PBE+U run on Sr2RuMnO6 (space group I4/m) finished: V/N = 12 A^3/atom
GGA-PBEsol run on Sr2ZrNbO6 (space group P4/mmm) finished: electronic DOS in a window of about ±0.2 eV centered on the Fermi energy = 0.197 states/eV per atom
optB88-vdW run on WTe2 (tungsten ditelluride) (space group R3m) finished: computed minimum direct energy gap = 0.983 eV
PW91 run on Cd4SSeTe2 (space group P2/m) finished: V/N = 25 A^3/atom
PET-OMAD-S (machine-learned potential) run on InAl2N3 (space group P3m1) finished: V/N = 12 A^3/atom
GGA-PBEsol run on Hf2ZrTiN4 (space group Cmmm) finished: a-axis lattice constant = 6.290 Å, length of lattice vector b = 8.898 Å, unit cell dimension c = 3.153 Å, volumetric mass density = 10.39 g/cm3, mean nearest-neighbour (NN) spacing = 2.202 Å
GGA-PBEsol run on tetragonal zirconium oxysulfide, +1.5% biaxial strain in the (001) plane finished: CBM effective mass = 0.43 m_0
PET-MAD-S 1.6 (machine-learned potential) run on CdZn3S2Te2 (space group Cmm2), +2% biaxial strain in the (010) plane finished: V/N = 26 A^3/atom
r2SCAN+D3(BJ) run on trigonal Te (space group P3121), +2% biaxial strain in the (0001) plane finished: V/N = 35 A^3/atom; vs experiment: unstrained Te (P3121): volume = 33.94 Å³/atom (diffraction)
GGA-PBEsol run on γ-yttrium disilicate (space group P21/c), -0.75% biaxial strain in the (001) plane finished: CBM effective mass = 0.51 m_0
LDA run on CaZrO2I2 (space group P4mm), at 1 GPa finished: V/N = 21 A^3/atom
GGA-PBE run on TiTa (space group Cmmm), +3% biaxial strain in the (001) plane finished: computed energy band gap = 0.0 eV
PET-OMat-S (machine-learned potential) run on FeCoPtNi (space group Pmm2) finished: heat of formation = -0.1 eV/atom
LDA run on Ru2GeSi (space group Fm-3m) finished: electronic DOS in a window of about ±0.2 eV centered on the Fermi energy = 0.176 states/eV per atom, mean Fermi speed = 8.668 10⁵ m/s
GGA-PBEsol run on TaWSi4 (space group Cmmm), -0.75% uniaxial strain along [001] finished: a-axis lattice constant = 4.569 Å, length of lattice vector b = 7.979 Å, unit cell dimension c = 4.534 Å, volumetric mass density = 9.587 g/cm3, mean nearest-neighbour (NN) spacing = 2.627 Å, shortest Si–X distance (X in the first shell) = 2.626 Å
GGA-PBEsol run on Au4CuIn2Sn (space group Pmm2), at 16 GPa finished: V/N = 17 A^3/atom